Simulation summary

Compound & Symmetry & System & Theory & Remark & Result & experimental value \\
\hline
SnPbGe$_{2}$Se$_{2}$S$_{2}$ & Pm & - & rVV10 & - & lattice constant a 4.382 Å; b lattice parameter 4.064 Å; lattice parameter c 11.48 Å; theoretical density 5.630 g cm⁻³; average nearest-neighbour interatomic distance 2.567 Å; nearest-neighbor distance averaged over Se atoms 2.664 Å & - \\
Fe2Ni & Immm & - & DFT-PBEsol & - & mean atomic volume 11.0 A^3/atom & - \\
GaAlPSb(11$\bar{2}$0) slab & R3m & 8.2 Å slab & PET-MAD-S 1.6 (machine-learned potential) & - & surface energy per unit area 0.65 J m⁻² & - \\
B20 ReSi & - & - & DFT-PBEsol & - & lattice constant a 4.764 Å; theoretical density 13.16 g cm⁻³; average nearest-neighbour interatomic distance 2.398 Å; smallest interatomic separation 2.398 Å & a = 4.775 Å (diffraction), density = 13.04 g/cm³ (X-ray) \\
HfTa3 & Cmmm & (010) surface, 7.1 Å film & DFT-PBEsol & - & WF 4.65 eV & - \\
Cd$_{3}$S$_{2}$Se & P3m1 & neutral selenium vacancy, 24 atoms/cell & DFT-PBEsol & - & average outward displacement of the defect's nearest neighbors -0.277 Å; max. displacement of host atoms 0.519 Å & - \\
GaAlNP & Pmn2$_{1}$ & - & DFT-r2SCAN & - & mean atomic volume 15.2 A^3/atom & - \\
Hg3Zn3Se3Te2S & P31m & - & PBE+D3(BJ) & - & Voigt–Reuss–Hill shear modulus 16.13 GPa; VRH Young's modulus 44.12 GPa; maximum phonon frequency at Γ (simulation cell) 295.9 cm-1; Hill-averaged Poisson ratio 0.368; longitudinal sound speed in the polycrystalline material 3.408 km/s; transverse sound velocity v$_{t}$ of the polycrystalline aggregate 1.558 km/s & - \\
Mg3Zn2O5 & Immm & (010) surface, 4.2 Å film & HSE06@PBE & - & theoretical VBM–CBM gap 4.04 eV & - \\
Ti2SiGe3 & C2 & (100) surface, 6.5 Å film & MACE-MPA-0 (machine-learned potential) & - & surface energy per unit area 1.41 J m⁻² & - \\
TiRhCoAl & P4mm & (110) surface, 8.5 Å film & revPBE & - & WF 4.10 eV & - \\
NbP & I41md & (110) surface, 5.9 Å film & DFT-r2SCAN & - & theoretical VBM–CBM gap 0.00 eV & bulk NbP (I41md): band gap = 0 eV (a metal, no gap) \\
InAlSb$_{2}$ & P$\bar{4}$m2 & aluminum-site lead, 12.5% Pb doping, +1% biaxial strain in the (001) plane & DFT-PBEsol & - & theoretical E$_{LUMO}$ − E$_{HOMO}$ 0.000 eV & - \\
CrMo$_{3}$ & Fm$\bar{3}$m & - & MACE-MPA-0 (machine-learned potential) & - & K$_{0}$ 303 GPa & - \\
Li$_{3}$LaCSe & Cm & selenium-site arsenic, 1 out of 4 & DFT-PBE & doubtful & total spin moment m$_{s}$ of the cell 0.199 μB; largest local spin magnetic moment μ$_{spin}$ 0.063 μB & - \\
Hf2MoSiC4 & P3m1 & Ti substituting for Hf (site 1 of 2), 1 in 8 & DFT (LDA) & doubtful: it includes the strain energy of another functional's geometry & ΔE$_{sub}$ -0.14 eV & - \\